Computed values

2H-TaSe2 (P63/mmc), La substituting for Ta, 1 in 8 by HSE06+D3(BJ) (remark: doubtful: the cells may differ in a second way, such as a distortion that only some of them made, so their differences needn't come from the stated change) -> DOS within ~0.4 eV of E<sub>F</sub> 0.281 states/eV per atom
titanium (P6/mmm, No. 191), Co<sub>Ti</sub> (11-fold site), site fraction 1/36 by PBEsol -> DOS within ~0.4 eV of E<sub>F</sub> 1.203 states/eV per atom
Ta2Ti3C5 (Immm), (010) surface, 8.7 Å film by BEEF-vdW (remark: doubtful: it includes the strain energy of another functional's geometry) -> γ<sub>surf</sub> 1.66 J m⁻²
W<sub>2</sub>MoGe<sub>3</sub>Si<sub>3</sub> (Fmm2, No. 42), Zn<sub>Si</sub> (next to 1 Ge, 4 Mo, 4 Si and 1 W), site fraction 1/12 by r2SCAN -> cell length a 4.613 Å, unit cell dimension b 4.613 Å, cell parameter along the c axis 24.15 Å, doped-site bond distance d<sub>avg</sub>, averaged over the 10 nearest neighbours 2.651 Å, relative change in volume per atom 0.382 %
HfTi2Fe3Rh3Ga3 (Imm2) by r2SCAN -> DOS within ~0.4 eV of E<sub>F</sub> 0.257 states/eV per atom
U<sub>2</sub>BiN<sub>2</sub> (101) surface (I4/mmm, No. 139), 3.7 Å slab by LDA -> DOS within ~0.2 eV of E<sub>F</sub> 2.832 states/eV per atom, near-E<sub>F</sub> spin polarization 96.82 %, maximum site-projected spin moment 1.185 Bohr magnetons
Zr<sub>2</sub>B (R3m, No. 160), neutral v<sub>Zr</sub> (site 1 of 4), cell size N<sub>atoms</sub> = 24 by r2SCAN -> DOS within ~0.4 eV of E<sub>F</sub> 0.743 states/eV per atom
Ta<sub>5</sub>Ru (110) surface (P4/mmm, No. 123), 9.1 Å slab by rev-vdW-DF2 (remark: doubtful: it includes the strain energy of another functional's geometry) -> γ<sub>surf</sub> 2.90 J m⁻²
TiW<sub>4</sub>Si<sub>10</sub> (I4/mmm, No. 139) by LDA -> DOS within ~0.4 eV of E<sub>F</sub> 0.202 states/eV per atom
V<sub>2</sub>Fe<sub>3</sub>Al (P4/mmm, No. 123) by r2SCAN -> transverse elastic wave velocity in the polycrystal 4.145 km/s, Debye temperature derived from elastic moduli 604.4 K
YNi<sub>4</sub>Sb<sub>2</sub> (100) surface (P4<sub>2</sub>/mnm, No. 136), 3.7 Å slab by optPBE-vdW -> DOS within ~0.2 eV of E<sub>F</sub> 1.349 states/eV per atom
Sc<sub>3</sub>Te<sub>4</sub> (Pbam, No. 55), neutral v<sub>Te</sub> (4-fold site), 28-atom cell, Sc-rich growth conditions by r²SCAN+SOC (remark: doubtful: it includes the strain energy of another functional's geometry) -> E<sub>form</sub> 1.40 eV
Ba<sub>2</sub>SrPd<sub>9</sub> (C2/m, No. 12), neutral Ba<sub>i</sub>, 36-atom supercell, elemental reference states by r²SCAN+SOC (remark: doubtful: it includes the strain energy of another functional's geometry) -> E<sub>form</sub> 1.75 eV
TaPd<sub>6</sub>Te (P4/mmm, No. 123), neutral v<sub>Te</sub>, 32-atom supercell, elemental reference states by r2SCAN -> E<sub>form</sub> 1.39 eV
BaPdO3 (C2/m), (100) surface, 4.9 Å film by HSE06 -> EA 1.65 eV
Ga<sub>4</sub>SbP<sub>3</sub> (P6<sub>3</sub>mc, No. 186) by HSE06 -> mean atomic volume 22.2 Å3/atom
Y<sub>3</sub>Pd<sub>2</sub>Ga<sub>3</sub>Ge (10-10) surface (P-62m, No. 189), 6.4 Å slab by r2SCAN -> avg. NN distance r<sub>NN</sub> 2.734 Å, vertical distance between the film's topmost and bottommost nuclei 4.902 Å, shortest interatomic distance 2.627 Å
La5AsP3Sb (Cm) by PBEsol -> DOS within ~0.4 eV of E<sub>F</sub> 0.227 states/eV per atom, energy of mixing ΔE<sub>mix</sub> (reference states: La<sub>5</sub>P<sub>4</sub>Sb and La<sub>5</sub>As<sub>4</sub>Sb, both in space group C2/m) 1.793 meV/atom
Fe<sub>6</sub>Co<sub>2</sub>Pd<sub>3</sub>Ni (P4mm, No. 99), Cr<sub>Fe</sub> (site 3 of 6), Cr doping level: 16.7% by OFR2 -> DOS within ~0.4 eV of E<sub>F</sub> 0.843 states/eV per atom, near-E<sub>F</sub> spin polarization -37.74 %, net spin magnetic moment per cell 18.47 Bohr magnetons, maximum site-projected spin moment 2.924 Bohr magnetons
Ti10AuSb5 (C2), neutral Sb vacancy (next to 2 Au and 8 Ti), 32-atom cell by r2SCAN -> mean outward relaxation of the nearest neighbours around the defect -0.101 Å, largest displacement magnitude among host-lattice atoms 0.129 Å
RbKBi2O4 (C2), (100) surface, 6.5 Å film by HSE06 -> computed bandgap 3.40 eV
ScGe<sub>2</sub>BiSe<sub>5</sub> (P3m1, No. 156), Li<sub>Ge</sub> (site 2 of 2), site fraction 1/8 by HSE06 -> DOS within ~0.4 eV of E<sub>F</sub> 0.096 states/eV per atom
D019 MoCo<sub>3</sub> by PBEsol -> formation energy -0.11 eV/atom; vs experiment: formation enthalpy = -21.2 kJ/mol (298 K, solid-electrolyte emf data)
Sr<sub>2</sub>Pd<sub>2</sub>Ga (100) surface (Immm, No. 71), 6.5 Å slab by LDA -> WF 2.49 eV
NaPSe<sub>3</sub> (P-1, No. 2) by PBEsol -> computed bandgap 1.04 eV
Au<sub>2</sub>Cu<sub>3</sub> (R-3m, No. 166) by HSE12 -> computed bandgap 0.00 eV
Sc<sub>2</sub>AlSi<sub>2</sub> (P4/mbm, No. 127), neutral B<sub>i</sub>, cell size N<sub>atoms</sub> = 30 by HSEsol -> DOS within ~0.4 eV of E<sub>F</sub> 0.292 states/eV per atom
Bi<sub>2</sub>Ge<sub>3</sub>O<sub>9</sub> (P6<sub>3</sub>/m, No. 176), Se<sub>O</sub> (next to 1 Ge), site fraction 1/18 by HISS -> computed widest DOS gap near the Fermi level E<sub>F</sub> 4.551 eV, computed HOMO-LUMO gap 4.551 eV
tantalum monophosphide (I4<sub>1</sub>md, No. 109), Mn<sub>Ta</sub>, site fraction 1/18 by r2SCAN (remark: doubtful: the moment doesn't fit the electron count, so bands are partly filled on this k-mesh) -> net spin magnetic moment per cell 2.683 Bohr magnetons, maximum site-projected spin moment 3.396 Bohr magnetons
La<sub>2</sub>Pt<sub>3</sub>NiIn<sub>2</sub> (11-20) surface (P3m1, No. 156), 4.6 Å slab by HSE06 (remark: doubtful: it includes the strain energy of another functional's geometry) -> γ<sub>surf</sub> 1.02 J m⁻²
Co<sub>2</sub>IrPdSi<sub>2</sub> (P-4m2, No. 115) by r2SCAN -> mean atomic volume 13.5 Å3/atom
TaIr<sub>5</sub> (Cmmm, No. 65) by PBEsol -> bulk modulus 359 GPa